* TeCrO₆ (space group Pm): PET-OMAD-S+D3(BJ) (machine-learned potential) atomic volume 14 A^3/atom
* Cu₃Ru₂ (space group R-3m): DFT (PBEsol) atomic volume 12 A^3/atom
* NiCoRuSi₆ (space group P3m1): PET-OMat-S (machine-learned potential) atomic volume 14 A^3/atom
* InGaN2 (space group R3m), +2.25% biaxial strain in the (0001) plane: GFN1-xTB (tight binding) atomic volume 15 A^3/atom
* bcc Ta: RPBE atomic volume 19 A^3/atom; vs lab value: volume 18.06 Å³/atom (diffraction)
* NiZr (space group Pm-3m): DFT (PBE) atomic volume 16 A^3/atom; vs lab value: NiZr (Cmcm): volume 16.65 Å³/atom (diffraction)
* SnLiSr (space group P6₃/mmc), +1.5% (0001) biaxial strain: MACE-MPA-0 (machine-learned potential) atomic volume 30 A^3/atom
* Sn₃ZnO₄ (space group P4mm): PBE+D3(BJ) atomic volume 17 A^3/atom
* In₃As₂Sb (space group I-4m2): AM05 atomic volume 31 A^3/atom
* W₅Ti₂ (space group Fmmm), -1% uniaxial strain parallel to [100]: BLYP atomic volume 17 A^3/atom
* Ni₇PtGe₇Si (space group Cm), -1.6% (001) biaxial strain: SevenNet-0 (machine-learned potential) atomic volume 14 A^3/atom
* WAl5 (space group P6322): DFT (PBE) atomic volume 15 A^3/atom